First-principles data

Q: What does r2SCAN give for monoclinic LaY3PSbBi2 [Pm]?
A: The average volume per atom is 30.1 A^3/atom.

Task: estimate the PBEsol result for rhombohedral Fr4ZnP2 [R-3m].
Answer: average volume per atom 42.6 A^3/atom

Task: estimate the vdW-DF-cx result for Pd2InAl [P4/mmm].
Answer: average volume per atom 16.0 A^3/atom

Q: What does HISS give for tetragonal Pb3SnS4 [P4/mmm]?
A: The average volume per atom is 25.9 A^3/atom.

Task: estimate the PBEsol result for orthorhombic Hg6STe5 [C222].
Answer: average volume per atom 32.8 A^3/atom

Q: What does r2SCAN give for rhombohedral MgCd4S2Te3 [R3m]?
A: The average volume per atom is 30.7 A^3/atom.

Q: What does r2SCAN give for cubic MgScZn2 [Fm-3m]?
A: The average volume per atom is 17.5 A^3/atom.

Q: What does MACE-MPA-0 (machine-learned potential) give for Ba2CuPdGe6 [Amm2]?
A: The average volume per atom is 22.3 A^3/atom.

Q: What does LDA give for monoclinic SiGeS2Se2 [C2/m]?
A: The average volume per atom is 19.8 A^3/atom.

Q: What does PET-MAD-S 1.6 (machine-learned potential) give for tetragonal AgIn2PS2 [I-4m2]?
A: The average volume per atom is 25.0 A^3/atom.

Task: estimate the PBEsol result for rhombohedral RbCrS2 [R3m].
Answer: average volume per atom 20.8 A^3/atom

Q: What does PET-MAD-S 1.6 (machine-learned potential) give for TiNb2CN2 [I4/mmm]?
A: The average volume per atom is 10.7 A^3/atom.

Q: What does r2SCAN give for cubic AuIn2 [Fm-3m]?
A: The average volume per atom is 23.8 A^3/atom.
Measurements on AuIn2 (Fm-3m) find a volume of 22.91 Å³/atom (diffraction).

Task: estimate the rev-vdW-DF2 result for BaAgGe3 [I4mm].
Answer: average volume per atom 24.2 A^3/atom

Task: estimate the r²SCAN-L result for tetragonal RuPtNiAl3 [P4mm].
Answer: average volume per atom 13.2 A^3/atom

Q: What does PET-MAD-S 1.6 (machine-learned potential) give for cubic RhPdCuAl [F-43m] (at p = 6 GPa)?
A: The average volume per atom is 12.8 A^3/atom.